Within DFT-r2SCAN, orthorhombic CsPbBr2Cl (Cmc21) is found to have a volume per atom of 37.1 Å³/atom.

rhombohedral Ca2AuO2Br (R-3m) (under biaxial strain of -4.5% in the (0001) plane, other dimensions fixed) was studied in DFT (LDA), where its computed energy band gap equals 2.81 eV.

Within r2SCAN+D3(BJ), SeOF2 (Pca21) (at 4 GPa) is found to have a volume per atom of 13.5 Å³/atom. Experimentally, SeOF2 (Pca21) at ambient pressure has a volume of 16.44 Å³/atom (diffraction).

monoclinic ordered Cd1.5Zn1.5OTe2 (Cm) was studied in MACE-MPA-0 (machine-learned potential), where its formation energy from the elements equals -0.57 eV per atom.

trigonal Mg2SeI2 (P-3m1) (keeping the Mg2SeBr2 lattice) was studied in RS-DDH, where its computed minimum direct band gap equals 4.425 eV.

orthorhombic La2MnCo3Ge4 (C222) was studied in PET-OMat-S (machine-learned potential), where its volume per atom equals 17.6 Å³/atom.

rhombohedral CuCd2Zn3O6 (R3) was studied in DFT-PBEsol (remark: without LO-TO splitting), where its highest-frequency Γ mode without LO–TO splitting equals 508 1/cm.

Within MACE-MPA-0 (machine-learned potential), Sr2Cd2SiGe (P4mm) is found to have a bulk modulus B of 44 GPa.

Within r2SCAN+rVV10+SOC, monoclinic ordered Ba0.5Sr0.5Pb2Te3 (C2/m) is found to have an effective mass of electrons of 0.13 m_0.

hexagonal ordered Cd0.5Hg0.5Se0.5Te0.5 (P-6m2) was studied in optB88-vdW (remark: without LO-TO splitting), where its highest-frequency Γ mode without LO–TO splitting equals 146 1/cm.

rhombohedral B5PAsSb3 (R3m) (biaxial ε_∥ = +1.5%, (10-10) plane) was studied in DFT-HSE06, where its computed energy band gap equals 0.94 eV.

Within DFT-r2SCAN, paramontroseite vanadium dioxide (biaxial ε_∥ = +1%, (001) plane) is found to have a volume per atom of 10.7 Å³/atom. Experiment gives unstrained VO2 (Pnma) a volume of 11.21 Å³/atom (diffraction).